- USbAs (space group P4/nmm): r2SCAN formation energy -0.78 eV/atom
- monoclinic CuMgGaCl6 (space group Cc): r2SCAN formation energy -1.40 eV/atom
- Na4SnS4 (space group P-421c): r2SCAN+rVV10 formation energy -1.15 eV/atom
- SrSn (space group Cmcm): r2SCAN formation energy -0.80 eV/atom
- monoclinic MgTeO4 (space group P2_1/c): r2SCAN+rVV10 formation energy -1.84 eV/atom
- tetragonal BaCaSbH (space group P4/nmm): r2SCAN+rVV10 formation energy -1.08 eV/atom
- orthorhombic La2ThAl4 (space group Immm): r2SCAN formation energy -0.44 eV/atom
- monoclinic Cs4S5 (space group Cm): r2SCAN+rVV10 formation energy -1.04 eV/atom
- tetragonal Cs2PdBr4 (space group P4_2/mnm): r2SCAN+rVV10 formation energy -1.36 eV/atom
- orthorhombic NbPSe (space group Immm): r2SCAN+rVV10 formation energy -0.86 eV/atom
- tetragonal YIr2Si2 (space group P4/nmm): PBEsol formation energy -1.10 eV/atom
- tetragonal LaNiGa3 (space group I4mm): r2SCAN formation energy -0.67 eV/atom
- orthorhombic Li2Cu2SiS4 (space group Pnma): r2SCAN+rVV10 formation energy -0.88 eV/atom
- hexagonal WOsB4 (space group P-6m2): r2SCAN formation energy -0.30 eV/atom
- 2H-AgCoO2: r2SCAN+rVV10 formation energy -1.04 eV/atom
- hexagonal Lu3Ni7B2 (space group P6_3/mmc): r2SCAN formation energy -0.54 eV/atom
- Ba2ErCu3 (space group P3m1): PBEsol formation energy -0.05 eV/atom
- hexagonal TlScSe2 (space group P6_3/mmc): HSE06+D3 formation energy -1.45 eV/atom
- orthorhombic SrZnO2 (space group Pnma): r2SCAN+rVV10 formation energy -2.38 eV/atom
- tetragonal LaScPt (space group I4/mmm): r2SCAN formation energy -0.96 eV/atom
- Ba2NiSn3 (space group Pmmn): PBE formation energy -0.55 eV/atom
- AgAl5S8 (space group F-43m): r2SCAN+rVV10 formation energy -1.14 eV/atom
- tetragonal BaNiSn3 (space group I4mm): PBE formation energy -0.48 eV/atom
- Li2PdCl6 (space group C2/m): vdW-DF-cx formation energy -1.21 eV/atom
- tetragonal Ca4CdO5 (space group I4/m): r2SCAN formation energy -2.84 eV/atom
- Y3PdAg2In3 (space group P-62m): BEEF-vdW formation energy -0.53 eV/atom
- cubic Mn3GaC (space group Pm-3m): r2SCAN formation energy -0.16 eV/atom
- Nb2TcRhAs2 (space group P-4m2): r2SCAN formation energy -0.56 eV/atom
- hexagonal BN (space group P-6m2): HSE06+D3 formation energy -1.35 eV/atom; vs experiment: BN (phase not stated): formation enthalpy = -59.97 kcal/mol (298 K, crystalline, fluorine bomb calorimetry)
- L12 ZrAl3: r2SCAN formation energy -0.50 eV/atom; vs experiment: ZrAl3 (D023 tetragonal (tI16), I4/mmm): formation enthalpy = -0.5348 eV/atom (298 K, solution calorimetry in liquid Al)
- rhombohedral V9Pt (space group R-3m): PBE formation energy -0.17 eV/atom
- ScPtGa (space group Pnma): r2SCAN formation energy -1.15 eV/atom